spinel FeO4V2; optB88-vdW; lattice constant a 8.388 Å [measured: a = 8.454 Å (cubic spinel, 298 K)]
low-barium disilicate; r2SCANh; high-frequency relative permittivity 2.56
3C-gallium phosphide; PBEsol; theoretical E_gap 1.45 eV [measured: band gap = 2.25 eV (zincblende, 300 K)]
CsInTe2 (C2/c); B3LYP; formation energy from the elements -0.95 eV atom⁻¹
CsErSe3Zn (Cmcm, orthorhombic); HSEsol; V/N 29.0 A^3/atom [measured: volume = 29.45 Å³/atom (153 K, diffraction)]
α-titanium(III) oxide; rVV10; Ti spin moment 0.00 μ_B
CoB (Pnma); LAK; theoretical E_gap 0.00 eV [measured: band gap = 0 eV (a metal, no gap)]
monoclinic sodium hexafluoroaluminate; HSEsol; V/N 11.5 A^3/atom [measured: volume = 11.75 Å³/atom (diffraction)]
hexagonal vanadium diboride; rVV10; lattice constant a 2.997 Å; c lattice constant 3.041 Å [measured: a = 2.998, c = 3.055 Å (C32 (AlB2 type))]
Ba3Gd2P4S16 (Pbcn, orthorhombic); vdW-DF-cx; V/N 24.3 A^3/atom [measured: volume = 24.87 Å³/atom (293 K, diffraction)]
strontiofluorite (strontium fluoride); revPBE+D3; static dielectric constant ε0 7.8 [measured: static permittivity = 6.46 (at 300 K, by the method of substitution, on single crystals)]
BaSO4 (Pnma); MACE-MPA-0 (a learned potential that was trained on PBE), at its own relaxed structure and not DFT's; formation energy from the elements -2.18 eV atom⁻¹ [measured: formation enthalpy = -1465 kJ/mol (298.15 K)]
monoclinic NiP2 (C2/c); r2SCANh; formation energy from the elements -0.46 eV atom⁻¹ [measured: formation enthalpy = -40 kcal/mol, or -0.578 eV/atom (298 K)]
PbFCl-type lanthanum oxychloride; B3LYP; theoretical minimum direct band gap 6.17 eV
ICl (P21/c); HSEsol; theoretical minimum direct band gap 2.98 eV
Bi2Fe4O9 (Pbam, orthorhombic); HSE06; lattice constant a 8.056 Å; lattice constant b 8.455 Å; c lattice constant 6.024 Å [measured: a = 7.905, b = 8.428, c = 6.005 Å (diffraction, on the paper's own axes)]
chalcopyrite ZnGeP2 (I-42d); HSE06; V/N 20.1 A^3/atom [measured: volume = 20.05 Å³/atom (diffraction)]
orthorhombic zinc monoantimonide (Pbca, orthorhombic); vdW-DF3-opt2; lattice constant a 6.251 Å; lattice constant b 7.743 Å; c lattice constant 8.127 Å [measured: a = 6.205, b = 7.746, c = 8.103 Å (orthorhombic ZnSb, 300 K, powder XRD, on the paper's own axes)]
BaV6O11 (P63/mmc); AM05, Reuss's bound, as under hydrostatic pressure; K0 179 GPa
V4O7 (P-1); BLYP; longitudinal sound velocity 8.14 km/s; transverse sound velocity 4.29 km/s; characteristic Debye temperature Θ 651 K [measured: Debye temperature = 729 K]
IrSi3 (iridium trisilicide) (P6_3mc, hexagonal); optB88-vdW; net magnetization 0.00 Bohr magnetons per atom
spinel cobalt(II,III) oxide; r2SCAN+D4; lattice constant a 8.028 Å [measured: a = 8.084 Å (spinel)]
SmRh2 (Fd-3m); vdW-DF-cx; V/N 17.6 A^3/atom [measured: volume = 17.86 Å³/atom (diffraction)]
monoclinic dicopper tin trisulfide; B3LYP; theoretical minimum direct band gap 0.91 eV